DFT results

| crystal | space group | functional | average volume per atom [Å3/atom] | experimental value |
|---|---|---|---|---|
| Mn4Ni15Ga | P4/mmm | r2SCAN meta-GGA | 11.2 | - |
| Al2Ir2Co2MnHf | P-4m2, #115 | r2SCAN meta-GGA | 13.8 | - |
| Bi2Pd7Te2 | C2/m, #12 | r2SCAN meta-GGA | 19.9 | - |
| CaLa4Mg | P4/mmm | r2SCAN meta-GGA | 37.1 | - |
| Al2YbS4 | Cccm, #66 | r2SCAN meta-GGA | 21.6 | - |
| Ga2ZnAg9 | P4/mmm, #123 | r2SCAN meta-GGA | 16.8 | - |
| Ir6CrMo | P-6m2, #187 | r2SCAN meta-GGA | 14.1 | - |
| AlPt8Pd2 | Immm, #71 | r2SCAN meta-GGA | 15.8 | - |
| Sn5PSe4 | I4/mmm, #139 | r2SCAN+rVV10 | 25.6 | - |
| Ru4Nb3Hf | Pmmm, #47 | r2SCAN meta-GGA | 16.1 | - |
| Cu2CeLi2S4 | C2/m, #12 | r2SCAN meta-GGA | 18.9 | - |
| Zn9Pt2Ca | I4_1/amd, #141 | r2SCAN meta-GGA | 15.9 | - |
| PuBaCl5 | C2/c, #15 | r2SCAN+U | 38.0 | - |
| AgSb2O6 | C2/m | r2SCAN meta-GGA | 12.8 | - |
| Ta2HfN4 | Cmcm, #63 | r2SCAN meta-GGA | 11.1 | - |
| Pd12VZr3 | P4/mmm, #123 | r2SCAN meta-GGA | 15.7 | - |
| SnPd2Ge | P2_1/c, #14 | r2SCAN meta-GGA | 17.8 | - |
| C20H12FeN8Pd | P-1, #2 | r2SCAN+rVV10 | 10.8 | volume 11.15 Å³/atom (200 K, diffraction) |
| Mo2V4Ti3 | C2/m, #12 | r2SCAN meta-GGA | 15.1 | - |
| Cu2PdMn | P4/mmm, #123 | r2SCAN meta-GGA | 13.2 | - |
| BaSr2CaAu | P4/mmm | r2SCAN meta-GGA | 46.1 | - |
| RbPbI2F | P4/mmm | r2SCAN+rVV10 | 38.2 | - |
| ZnHf3N | Cmcm, #63 | r2SCAN meta-GGA | 16.3 | - |
| PdNi4Mo | F-43m, #216 | r2SCAN meta-GGA | 11.8 | - |